DFT results

Compound & Space group & Functional & Bulk modulus [GPa] & experiment \\
\hline
Sr₄Zn₃Si₅ & P6₃/mmc & r2SCAN & 59 & - \\
YSc(BO₃)₂ & R-3 & r²SCAN+rVV10 & 165 & - \\
TiSn2O6 & P42/mnm & r²SCAN+U+rVV10 & 222 & - \\
CdZn₄Te₄S & I-4 & r²SCAN+rVV10 & 54 & - \\
MgMnP₂O₇ & C2 & r²SCAN+U & 126 & - \\
Ba₂TiSnO₆ & Fm-3m & r2SCAN & 169 & - \\
Cs₄As₃ & Cmcm & r²SCAN+rVV10 & 16 & - \\
MgScAlO4 & R3m & r2SCAN & 180 & MgScAlO4 (rhombohedral YbFe2O4-type layered, R-3m): bulk modulus 143 GPa (300 K, high-pressure synchrotron powder XRD) \\